SiIn (I-4m2) (at 0.5 GPa) was studied in PW91, where its mean atomic volume equals 21.9 Å³/atom.
Within DFT-LDA, cubic BaNbO6SrZr (F-43m, cubic) (biaxially strained by +1.6% in the (110) plane) is found to have a theoretical band gap of 0.00 eV.
Within DFT-LDA, Cu3Au-type Ir3Sc is found to have a DOS near E_F (about ±0.2 eV) of 0.974 states/eV per atom, a G_Hill of 132.5 GPa, a Young's modulus (Voigt–Reuss–Hill average) of 345.4 GPa, an elastic stiffness constant C11 of 387.8 GPa, an elastic stiffness constant C12 of 244.8 GPa and an elastic stiffness constant C44 of 200.1 GPa.
Within GGA-PBE, brownmillerite Sr2In2O5 (Ima2) (-3% uniaxial strain along [001]) is found to have a length of lattice vector a of 16.14 Å, a unit cell dimension b of 6.174 Å, a length of lattice vector c of 5.732 Å, a mass per unit volume of 5.640 g/cm³, a mean nearest-neighbour distance of 2.178 Å and a shortest bond length from O to its first coordination sphere of 2.046 Å. In experiments on Sr2In2O5 (Ima2), a = 15.84, b = 6.049, c = 5.81 Å (diffraction, on the paper's own axes).
NaVO2 (C2/m) (-1% biaxial strain in the (001) plane) was studied in GGA-PBEsol, where its mean atomic volume equals 9.9 Å³/atom.
Within rev-vdW-DF2, monoclinic BN2Sc (Cm, monoclinic) is found to have a mean distance between the Sc site and its first-shell neighbors of 2.163 Å.
Li3Al2As2 (C2/m) was studied in GGA-PBEsol, where its mass per unit volume equals 2.647 g/cm³, its mean nearest-neighbour distance equals 2.520 Å, its length of lattice vector a equals 15.32 Å, its unit cell dimension b equals 3.785 Å, its length of lattice vector c equals 4.972 Å and its cell angle beta (conventional cell) equals 102.2 degrees.
Within PBE+D3(BJ), triclinic Cl8I3Sb (P-1, triclinic) (+0.5% strain applied along the [100] axis) is found to have a mean atomic volume of 32.0 Å³/atom. Experimentally, unstrained Cl8I3Sb (P-1) has a volume of 31.29 Å³/atom (diffraction).